First-principles data

NS3F [Pc]
functional: rev-vdW-DF2
average electron effective mass: 1.09 m₀

Al2InP2Sb [No. 8]
functional: AM05
ΔEf: -0.28 eV per atom

CS2 [P42/mnm]
functional: SCAN+rVV10
calculated band gap: 3.08 eV

cubic antiperovskite SnBa3O
functional: r2SCAN meta-GGA
average volume per atom: 32.7 Å³ per atom
experiment: volume = 32.34 Å³/atom (diffraction)

HfRu2TiN2 [Pm]
functional: SevenNet-l3i5 (machine-learned potential)
polycrystalline shear modulus in the Voigt-Reuss-Hill approximation: 63.22 GPa
Young's modulus (Voigt–Reuss–Hill average): 174.0 GPa
Poisson's ratio from the Hill-averaged bulk and shear moduli: 0.376
longitudinal wave speed cL in a polycrystal: 5.575 km/s
transverse wave speed cT in a polycrystalline solid: 2.485 km/s
Debye temperature from elastic wave velocities: 361.2 K

Pb [No. 139]
functional: DFT (PBEsol)
elastic modulus C33: 55.29 GPa
elastic modulus C44: 20.06 GPa
Poisson's ratio from the Hill-averaged bulk and shear moduli: 0.382
longitudinal wave speed cL in a polycrystal: 2.363 km/s
transverse wave speed cT in a polycrystalline solid: 1.033 km/s
Debye temperature from elastic wave velocities: 111.8 K
experiment: Pb (Fm-3m): Poisson's ratio = 0.44 (cast), transverse speed of sound = 700 m/s (293 K); Pb (fcc, Fm-3m): Debye temperature = 102 K (calorimetric, from low-temperature heat capacity); Pb (phase not stated): longitudinal speed of sound = 2.16 km/s (bulk (plate) velocity, annealed)

TaSn2VTe7Se [No. 6]
functional: r2SCAN-L
DOS within ~0.4 eV of EF: 0.509 states/eV per atom

Sr2Y2O5 [P4/mmm]
functional: HSE06 hybrid DFT
crystal density: 4.753 g/cm3
average nearest-neighbor distance ⟨dNN⟩: 2.310 Å
lattice parameter along the a axis: 4.306 Å
lattice parameter c: 8.161 Å
mean distance d_avg of the 5 nearest atoms from the Y site: 2.169 Å

SnInCu6 [No. 187], under biaxial strain of -0.75% in the (0001) plane
functional: r2SCAN meta-GGA
average volume per atom: 13.9 Å³ per atom

BiLa6SbO6 [No. 8]
functional: GW (G0W0@r2SCAN)
calculated direct band gap: 1.794 eV

Ag4Co3Sr2 [No. 69]
functional: DFT-LDA
remark: not the ground state
DOS within ~0.2 eV of EF: 0.798 states/eV per atom
spin polarization ratio near the Fermi energy: -61.30 %
maximum spin magnetic moment on a single atom: 1.385 Bohr magnetons

α-WB [I41/amd]
functional: TM
reflectivity at 589 nm: 62.89 %
refractive index n (λ = 589 nm): 3.738
imaginary refractive index (589 nm): 4.225
refractive index n (λ = 193 nm): 2.195
imaginary refractive index (193 nm): 2.608